Compound	Symmetry	System	Functional	Remark	Highest zone-center phonon frequency [cm⁻¹]	experiment
Rb2PdTe2	Immm	-1.5% biaxial strain in the (001) plane	DFT (LDA)	without LO-TO splitting	216	-
tetragonal CoFe2Mn	P4/mmm, no. 123	-	DFT-PBEsol	without LO-TO splitting	231	-
monoclinic Ni4SiV3	Pm, no. 6	-	PET-OMat-S (machine-learned potential)	without LO-TO splitting	361	-
tetragonal ordered Cs0.5Rb1.5HBr	I4/mmm, no. 139	-	SevenNet-0 (machine-learned potential)	without LO-TO splitting	455	-
FeCo2Pd	P4/mmm	-	DFT-PBEsol	without LO-TO splitting	263	-
rhombohedral AgCl2Li	R-3m, no. 166	+0.8% uniaxial strain along [1-100]	DFT-PBEsol	without LO-TO splitting	273	-
rhombohedral GaP	R-3m, no. 166	-	MACE-MPA-0 (machine-learned potential)	without LO-TO splitting	409	GaP (zinc blende, F-43m): highest zone-centre phonon 367 cm⁻¹ (Raman spectroscopy)
trigonal CHfMo	P3m1, no. 156	-	PET-OMAD-S (machine-learned potential)	without LO-TO splitting	634	-
trigonal InNSbTl	P3m1, no. 156	-	DFT-PBEsol	without LO-TO splitting	492	-
SrPtSb	P-6m2	-	DFT-PBE	without LO-TO splitting	182	-
orthorhombic ordered ZnSe0.5Te0.5	Amm2, no. 38	-	DFT-PBE	without LO-TO splitting	186	-
monoclinic Pb3Se2SnTe2	Pm, no. 6	-	rVV10	without LO-TO splitting	125	-
tetragonal ordered ZnS0.4Se0.4Te0.2	I-4m2, no. 119	-	PET-MAD-S 1.6 (machine-learned potential)	without LO-TO splitting	302	-
cubic O3SnSr	Pm-3m, no. 221	on the lattice of SrTiO3	PET-OMat-S (machine-learned potential)	without LO-TO splitting	842	-
tetragonal O2Zr	P42/nmc, no. 137	+1.2% uniaxial strain along [110]	DFT-PBEsol	without LO-TO splitting	638	unstrained O2Zr (tetragonal, P42/nmc): highest zone-centre phonon 648 cm⁻¹ (powder, Raman spectroscopy)
NaO4I	I41/a	+2.4% uniaxial strain along [110], other dimensions held	CHGNet 0.3.0 (machine-learned potential)	without LO-TO splitting	751	unstrained NaO4I (I41/a): highest zone-centre phonon 847.3 cm⁻¹ (powder, 293 K, Raman)
cubic B6La	Pm-3m, no. 221	-	DFT-PBE	without LO-TO splitting	1259	highest zone-centre phonon 1258 cm⁻¹ (A1g, highest Raman-active mode, Raman scattering)
tetragonal ordered CsGeCl1.5Br1.5	P-4m2, no. 115	-	PET-OMat-S (machine-learned potential)	without LO-TO splitting	174	-
hexagonal AlNi6Sn2	P-62m, no. 189	-	MACE-MPA-0 (machine-learned potential)	without LO-TO splitting	347	-
trigonal ordered Ge0.75Si0.25	P3m1, no. 156	+1.2% biaxial strain in the (0001) plane	DFT-PBEsol	without LO-TO splitting	387	-
β-ClCu	-	-	DFT-PBEsol	without LO-TO splitting	274	ClCu (F-43m): highest zone-centre phonon 166 cm⁻¹ (4.2 K, inelastic neutron scattering)
cubic CTi	-	-0.75% biaxial strain in the (001) plane	PET-OMat-S (machine-learned potential)	without LO-TO splitting	489	-
ordered MoSe0.5S1.5	-	nanosheet, +1.6% biaxial strain in its plane	DFT (LDA)	without LO-TO splitting	454	-
monoclinic Cu2NiPt	C2/m, no. 12	at 1.5 GPa	PET-OMat-S (machine-learned potential)	without LO-TO splitting	257	-